Calculated properties

crystal  symmetry  case  theory  result  expt.
MgGa3  P4/mmm, #123  -  DFT-r2SCAN  lattice constant a 4.148 Å; lattice constant c 4.116 Å; density 5.473 g/cm³; mean distance to the nearest neighbour 2.922 Å  -
Br2ICl  C2/m, #12  (001)-plane biaxial strain: -3%  HSE06+D3  lattice constant a 16.60 Å; lattice constant b 6.942 Å; lattice constant c 5.210 Å; density 3.726 g/cm³; mean distance to the nearest neighbour 2.499 Å; shortest distance from Br to its first shell of neighbours 2.375 Å  -
LaRhP  I4_1md, #109  -1.6% [110] uniaxial strain  DFT-r2SCAN  lattice constant a 4.121 Å; lattice constant c 14.45 Å; density 7.387 g/cm³; mean distance to the nearest neighbour 2.627 Å; shortest distance from P to its first shell of neighbours 2.388 Å; longest distance from P to its first shell of neighbours 2.404 Å  unstrained LaRhP (I41md): a = 4.185 Å
In5GaS8  I-4  at 2 GPa  DFT-r2SCAN  lattice constant a 8.989 Å; lattice constant c 7.757 Å; density 4.770 g/cm³; mean distance to the nearest neighbour 2.461 Å; shortest distance from In to its first shell of neighbours 2.488 Å; longest distance from In to its first shell of neighbours 2.888 Å  -
half-Heusler YNiBi  -  -  DFT-PBEsol  lattice constant a 6.390 Å; density 9.076 g/cm³; mean distance to the nearest neighbour 2.767 Å  a = 6.408 Å (powder XRD)
W2Se3Te  P3m1, #156  (0001)-plane biaxial strain: +1.5%  r2SCAN+rVV10  lattice constant a 3.406 Å; lattice constant c 13.33 Å; density 9.077 g/cm³; mean distance to the nearest neighbour 2.577 Å; shortest distance from Te to its first shell of neighbours 2.709 Å; longest distance from Te to its first shell of neighbours 2.709 Å  -
Cs2AuCl  Cmcm, #63  (001)-plane biaxial strain: +2.4%  DFT-HSE06  lattice constant a 5.150 Å; lattice constant b 28.18 Å; lattice constant c 4.946 Å; density 4.611 g/cm³; mean distance to the nearest neighbour 3.401 Å; shortest distance from Cs to its first shell of neighbours 3.525 Å  -
wurtzite-derived BeSiN2  -  (001)-plane biaxial strain: +1.6%  DFT-r2SCAN  lattice constant a 5.050 Å; lattice constant b 5.833 Å; lattice constant c 4.651 Å; density 3.156 g/cm³; mean distance to the nearest neighbour 1.755 Å; shortest distance from Be to its first shell of neighbours 1.769 Å  BeSiN2 (Pna21): a = 2.869, c = 4.668 Å (mean value; basic cell, superstructure ignored, on the paper's own axes); unstrained BeSiN2 (Pna21): density 3.24 g/cm³ (298 K, X-ray)
Mo3Cr  Immm  -  DFT-r2SCAN  lattice constant a 3.086 Å; lattice constant b 4.364 Å; lattice constant c 8.704 Å; density 9.626 g/cm³; mean distance to the nearest neighbour 2.656 Å; shortest distance from Mo to its first shell of neighbours 2.650 Å  -
TaPtSe3Te  Cm  -3.6% biaxial strain in the (100) plane  r2SCAN+D3(BJ)  lattice constant a 14.37 Å; lattice constant b 3.509 Å; lattice constant c 5.932 Å; density 9.019 g/cm³; mean distance to the nearest neighbour 2.535 Å; shortest distance from Ta to its first shell of neighbours 2.455 Å  -
SrAu2ZnAl2  C2/m, #12  -  DFT-r2SCAN  lattice constant a 7.616 Å; lattice constant b 4.374 Å; lattice constant c 7.479 Å; density 8.010 g/cm³; mean distance to the nearest neighbour 2.732 Å; mean distance from Zn to its 12 nearest neighbours 2.877 Å  -
AgF2  P2_1/c, #14  (001)-plane biaxial strain: +0.5%  DFT-PBEsol  lattice constant a 3.642 Å; lattice constant b 5.132 Å; lattice constant c 5.824 Å; density 5.396 g/cm³; mean distance to the nearest neighbour 2.074 Å; shortest distance from Ag to its first shell of neighbours 2.074 Å  unstrained AgF2 (Pbca): density 5.942 g/cm³ (293 K)
In2AlN3  Cmc2_1, #36  -  DFT-r2SCAN  lattice constant a 10.21 Å; lattice constant b 5.874 Å; lattice constant c 5.442 Å; density 6.080 g/cm³; mean distance to the nearest neighbour 1.981 Å  -
bct Si  I4/mmm, #139  -  DFT-r2SCAN  lattice constant a 6.649 Å; lattice constant c 3.841 Å; density 2.197 g/cm³; mean distance to the nearest neighbour 2.342 Å  Si (Fd-3m): density 2.33 g/cm³ (bulk)
α-PbO  -  -  r2SCAN+rVV10  lattice constant a 3.978 Å; lattice constant c 5.012 Å; density 9.345 g/cm³; mean distance to the nearest neighbour 2.315 Å; shortest distance from O to its first shell of neighbours 2.315 Å; longest distance from O to its first shell of neighbours 2.315 Å  a = 3.975, c = 5.023 Å (red, tetragonal, 300 K), density 9.35 g/cm³ (red, tetragonal (litharge), 303 K, X-ray)
L21 MnCo2Al  -  (111)-plane biaxial strain: +1.2%  DFT-r2SCAN  lattice constant a 5.699 Å; density 7.172 g/cm³; mean distance to the nearest neighbour 2.441 Å; shortest distance from Al to its first shell of neighbours 2.441 Å; longest distance from Al to its first shell of neighbours 2.476 Å; strain normal to the (111) plane -0.436 %  unstrained MnCo2Al (L2_1, Fm-3m): a = 5.756 Å
cubic BAs  -  -  DFT-r2SCAN  lattice constant a 4.787 Å; density 5.192 g/cm³; mean distance to the nearest neighbour 2.073 Å; shortest distance from B to its first shell of neighbours 2.073 Å; longest distance from B to its first shell of neighbours 2.073 Å  a = 4.777 Å (cubic, 298 K), density 5.22 g/cm³ (zincblende, 300 K)
NaBa2O6I  Fm-3m  -  DFT-HSE06  lattice constant a 8.348 Å; density 5.944 g/cm³; mean distance to the nearest neighbour 2.132 Å  a = 8.338 Å (293 K, powder X-ray diffraction)
Zr2N2Se  P6_3/mmc, #194  at 4 GPa  DFT-HSE06  lattice constant a 3.612 Å; lattice constant c 13.08 Å; density 6.503 g/cm³; mean distance to the nearest neighbour 2.278 Å; shortest distance from Se to its first shell of neighbours 2.875 Å; longest distance from Se to its first shell of neighbours 3.182 Å  Zr2N2Se (P63/mmc) at ambient pressure: a = 3.64, c = 13.164 Å
InAl2NAs2  P3m1, #156  (0001)-plane biaxial strain: -1.5%  DFT-r2SCAN  lattice constant a 3.801 Å; lattice constant c 9.440 Å; density 4.677 g/cm³; mean distance to the nearest neighbour 2.196 Å; shortest distance from As to its first shell of neighbours 2.381 Å; longest distance from As to its first shell of neighbours 2.618 Å  -
FeCo2PdN  P4/mmm, #123  -  DFT-r2SCAN  lattice constant a 3.767 Å; lattice constant c 3.887 Å; density 8.853 g/cm³; mean distance to the nearest neighbour 2.052 Å; shortest distance from N to its first shell of neighbours 1.884 Å; longest distance from N to its first shell of neighbours 1.944 Å  -
As4Se3  R-3m, #166  at 4.5 GPa  r2SCAN+D3(BJ)  lattice constant a 3.717 Å; lattice constant c 36.46 Å; density 6.129 g/cm³; mean distance to the nearest neighbour 2.585 Å; shortest distance from As to its first shell of neighbours 2.502 Å; longest distance from As to its first shell of neighbours 2.744 Å  -
Z-phase TaCrN  P4/nmm, #129  (001)-plane biaxial strain: +0.75%  DFT-r2SCAN  lattice constant a 3.017 Å; lattice constant c 7.346 Å; density 12.26 g/cm³; mean distance to the nearest neighbour 2.100 Å; shortest distance from Ta to its first shell of neighbours 2.162 Å; longest distance from Ta to its first shell of neighbours 2.303 Å  -
chalcostibite CuSbS2  -  +0.5% [001] uniaxial strain  DFT-r2SCAN  lattice constant a 6.079 Å; lattice constant b 3.786 Å; lattice constant c 14.63 Å; density 4.919 g/cm³; mean distance to the nearest neighbour 2.327 Å; shortest distance from Sb to its first shell of neighbours 2.437 Å  CuSbS2 (orthorhombic chalcostibite, Pnma): a = 6.021, b = 3.802, c = 14.501 Å (powder XRD, on the paper's own axes); unstrained CuSbS2 (chalcostibite, Pnma): density 4.959 g/cm³ (natural mineral, specific gravity)
HfGeO4  I41/a  +2.4% biaxial strain in the (001) plane  DFT-r2SCAN  lattice constant a 4.971 Å; lattice constant c 10.32 Å; density 8.210 g/cm³; mean distance to the nearest neighbour 1.854 Å; shortest distance from Hf to its first shell of neighbours 2.178 Å; longest distance from Hf to its first shell of neighbours 2.243 Å  unstrained HfGeO4 (scheelite, I41/a): a = 4.849 Å (X-ray diffraction)
SrRu2O6  P-31m  -  DFT-r2SCAN  lattice constant a 5.258 Å; lattice constant c 5.107 Å; density 5.239 g/cm³; mean distance to the nearest neighbour 1.996 Å; shortest distance from Sr to its first shell of neighbours 2.535 Å; longest distance from Sr to its first shell of neighbours 2.535 Å  a = 5.206, c = 5.235 Å (295 K, powder diffraction)
1T-NbTe2  P-3m1  +0.75% uniaxial strain along [11-20]  r2SCAN+D3(BJ)  lattice constant a 3.691 Å; lattice constant c 6.836 Å; density 7.136 g/cm³; mean distance to the nearest neighbour 2.795 Å; shortest distance from Nb to its first shell of neighbours 2.795 Å; longest distance from Nb to its first shell of neighbours 2.800 Å  NbTe2 (P-3m1): a = 3.66 Å (nanostructure); unstrained NbTe2 (hexagonal): density 7.6 g/cm³ (298 K)
Sn2PtS3Se3  Cm, #8  at 3 GPa  r2SCAN+rVV10  lattice constant a 19.00 Å; lattice constant b 3.680 Å; lattice constant c 5.522 Å; density 6.588 g/cm³; mean distance to the nearest neighbour 2.506 Å; shortest distance from Pt to its first shell of neighbours 2.399 Å  -
Zr2Si  I4/mcm  +1.6% biaxial strain in the (001) plane  DFT-r2SCAN  lattice constant a 6.734 Å; lattice constant c 5.250 Å; density 5.873 g/cm³; mean distance to the nearest neighbour 2.780 Å; shortest distance from Si to its first shell of neighbours 2.625 Å; longest distance from Si to its first shell of neighbours 2.857 Å  unstrained Zr2Si (C16 tetragonal, I4/mcm): density 5.96 g/cm³; unstrained Zr2Si (CuAl2 type, I4/mcm): a = 6.568 Å
Ga3Al2N5  Imm2  -  DFT-r2SCAN  lattice constant a 3.146 Å; lattice constant b 15.73 Å; lattice constant c 4.440 Å; density 5.036 g/cm³; mean distance to the nearest neighbour 1.905 Å; mean distance from Ga to its 4 nearest neighbours 1.949 Å  -
Y2O2BrI  P4mm, #99  -  r2SCAN+D3(BJ)  lattice constant a 3.878 Å; lattice constant c 8.760 Å; density 5.252 g/cm³; mean distance to the nearest neighbour 2.575 Å; mean distance from Y to its 4 nearest neighbours 2.232 Å  -
AlBP2  P3m1, #156  +1.5% [1-100] uniaxial strain  DFT-r2SCAN  lattice constant a 3.545 Å; lattice constant c 5.978 Å; density 2.569 g/cm³; mean distance to the nearest neighbour 2.089 Å; shortest distance from Al to its first shell of neighbours 2.265 Å; longest distance from Al to its first shell of neighbours 2.374 Å  -